DFT results

DFT (PBEsol) gives Pb1 Sn1 Te2 (R3m, #160) (uniaxial strain ∥ [1-100]: -1.2%) a strain energy E_s of 0.576 meV/atom and a σ (uniaxial, tension positive) of -0.426 GPa. DFT (PBEsol) gives RbLiCdTe2 (I-4m2) a C13 of 11.17 GPa, a C33 of 33.02 GPa, a C44 of 7.36 GPa, a ν_H of 0.280, a polycrystalline P-wave velocity of 2.658 km s⁻¹ and a transverse sound velocity v_t of the polycrystalline aggregate of 1.470 km s⁻¹. r2SCAN meta-GGA gives Au5 Ta1 (P4/mmm, #123) an E_f of -0.1 eV per atom. r2SCAN meta-GGA predicts that As1 La6 P3 Se2 (C2, #5) ((100) plane strained biaxially by +1.6%) has a cell length a of 7.382 Å, a b of 13.18 Å, a lattice parameter c of 7.580 Å, a D_calc of 5.558 g/cm^3, an average nearest-neighbor distance of 3.019 Å and a distance from lanthanum to the closest atom in its first coordination shell of 2.996 Å. bond-order (force field) predicts that zinc telluride (ZnTe) (P6422, #181) ((11-20) plane strained biaxially by -2.4%) (remark: doubtful: it relaxed to a cell whose proportions differ from the given one's by over 8%; without LO-TO splitting) has a top zone-centre optical mode of 261 cm-1. In the lab, unstrained ZnTe (F-43m) shows a highest zone-centre phonon of 176.8 cm⁻¹ (inelastic neutron scattering at room temperature). r2SCAN meta-GGA gives C7 Si6 Sn1 (R3m, #160) an E_f of -0.1 eV per atom. DFT (PBEsol) gives Cu3 P1 S1 Se3 (Cm, #8) a bulk modulus B of 80 GPa. r2SCAN meta-GGA gives Co1 Ni5 (P4/mmm, #123) a N(E) within ~0.2 eV of E_F of 1.064 states/eV per atom, a spin polarisation in the vicinity of the Fermi level of -75.72 % and a largest single-site spin moment (m_max) of 1.983 μB.